DFT results

| compound | symmetry | system | method | remark | result | expt. |
|---|---|---|---|---|---|---|
| A15 V$_{3}$Si | - | +1.6% uniaxial strain parallel to [111] | DFT (PBEsol) | - | min. optical phonon freq. at Γ (imag. as negative) 132.6 1/cm | - |
| Ba$_{2}$Sr$_{2}$AsSbI$_{2}$ | P2/m, monoclinic | - | r2SCAN+D3(BJ)-ATM | - | reciprocal of the direction-averaged inverse hole effective mass 0.715 m_e | - |
| Zr5Pt3 | P-4m2 | - | DFT (PBEsol) | - | min. optical phonon freq. at Γ (imag. as negative) 76.01 1/cm | - |
| HfSeH2 | R3m | - | RPA@r2SCAN | doubtful: it includes the strain energy of another functional's geometry | formation energy -0.81 eV per atom | - |
| Ruddlesden-Popper K$_{3}$Zn$_{2}$F$_{7}$ | - | +2.4% biaxial strain parallel to (100) | PET-MAD-S 1.6 (machine-learned potential) | - | volume per atom 14.9 Å3/atom | unstrained K3Zn2F7 (I4/mmm): volume = 14.60 Å³/atom (diffraction) |
| HfZrTiMnAl3 | P3m1 | - | SCAN | doubtful | calculated E$_{gap}$ 0.00 eV | - |
| Hf$_{2}$ZnN | R-3m, rhombohedral | - | PET-OMat-S (machine-learned potential) | - | bulk modulus K 135 GPa | - |
| Rh$_{2}$CuSn | Fm-3m, cubic | at the lattice parameters of Rh$_{2}$CuGe | DFT (r2SCAN) | - | mean nearest-neighbour distance 2.571 Å; mean Sn-site bond distance (CN = 8) 2.571 Å | - |
| CsOsF$_{6}$ | R-3, rhombohedral | - | r2SCAN+D3(BJ)-ATM | - | magnetization M 0.38 Bohr magnetons per atom | - |
| CuF3 | P6322 | -3% biaxial strain in the (10-10) plane | DFT (PBEsol) | - | min. optical phonon freq. at Γ (imag. as negative) 159.4 1/cm | - |
| Nb$_{2}$CrZn | P4/mmm, tetragonal | - | DFT (PBEsol) | - | bulk modulus K 184 GPa | - |
| YRu2Ga2C | P4/mmm | - | hybrid DFT (HSE06) | - | calculated E$_{gap}$ 0.00 eV | - |